Computed values

Ga$_{2}$BiSb (I$\bar{4}$2d) | HSE06+D3 | net moment: 0.00 μB per atom
SrSnGeO5 (C2/c) | r2SCAN+rVV10 | net moment: 0.00 μB per atom
Tm$_{5}$Cd$_{3}$ (P4/mmm) | r²SCAN (remark: 4f moments left out; the magnetic order is undecided) | net moment: 0.00 μB per atom
indium gallium zinc oxide (R3m) | r2SCAN+rVV10 | net moment: 0.00 μB per atom
La$_{4}$SbTe$_{7}$ (P$\bar{4}$m2) | PBEsol | net moment: 0.00 μB per atom
Ca$_{5}$Al$_{2}$ (P2$_{1}$/m) | r²SCAN | net moment: 0.00 μB per atom
Ti4FeZn (P4/mmm) | r²SCAN | net moment: 0.00 μB per atom
RaCaCrF$_{7}$ (P2$_{1}$/c) | r2SCAN+U (remark: the magnetic order is undecided) | net moment: 0.30 μB per atom
Cu$_{5}$Sn$_{2}$Te$_{7}$ (C2) | r2SCAN+rVV10 | net moment: 0.00 μB per atom
Th2Fe17 (R-3m) | r²SCAN | net moment: 2.23 μB per atom [expt.: net moment = 1.6 μB/atom (at 5 K, by SQUID magnetometry, on a powder)]
Th$_{3}$Pd$_{2}$Al$_{7}$ (R$\bar{3}$m) | r²SCAN | net moment: 0.00 μB per atom
CrMoO4 (C2/m) | r2SCAN+U | net moment: 0.00 μB per atom
LaPd$_{2}$Al$_{2}$ (P4/nmm) | r²SCAN | net moment: 0.00 μB per atom
HgGa$_{4}$As$_{4}$Se (R3m) | HSE06+D3 | net moment: 0.00 μB per atom
Y$_{3}$Pd$_{2}$Au$_{3}$ (P$\bar{6}$2m) | r2SCAN+rVV10 | net moment: 0.00 μB per atom
InAl2N3 (Cmc21) | r2SCANh | net moment: 0.00 μB per atom
Y$_{2}$ZrPd$_{3}$Al$_{3}$ (Amm2) | r²SCAN | net moment: 0.00 μB per atom
dimorphite (tetraarsenic trisulfide) | r2SCAN+rVV10 | net moment: 0.00 μB per atom
Cd4ZnS5 (R3m) | HSE06 | net moment: 0.00 μB per atom
CaTi$_{2}$SnO$_{6}$ (Pmc2$_{1}$) | r2SCAN+rVV10 | net moment: 0.00 μB per atom
delafossite-type NdCuO$_{2}$ | r²SCAN (remark: 4f moments left out) | net moment: 0.00 μB per atom
MgP$_{2}$ (I4$_{1}$22) | r²SCAN | net moment: 0.00 μB per atom
fergusonite yttrium tantalate (C2/c) | HSE06 | net moment: 0.00 μB per atom
Zr$_{6}$Ge$_{2}$O (P4/mnc) | r²SCAN | net moment: 0.00 μB per atom
Zr3Tc2Ga (P-3m1) | r²SCAN | net moment: 0.00 μB per atom
Cu2HgGeSe2S2 (C2) | r²SCAN | net moment: 0.00 μB per atom
La4MnOS6 (P63mc) | r²SCAN | net moment: 0.00 μB per atom
alpha-magnesium pyrovanadate (P2$_{1}$/c) | r2SCAN+rVV10 | net moment: 0.00 μB per atom
Ca4Ir2O9 (C2/m) | r²SCAN (remark: the magnetic order is undecided) | net moment: 0.27 μB per atom
LaAuO2 (P63/mmc) | HSE06 | net moment: 0.00 μB per atom
La$_{2}$Mg$_{6}$Sn$_{3}$ (P$\bar{6}$2m) | r²SCAN | net moment: 0.00 μB per atom
PdSbSe (P2$_{1}$3) | optB86b-vdW | net moment: 0.00 μB per atom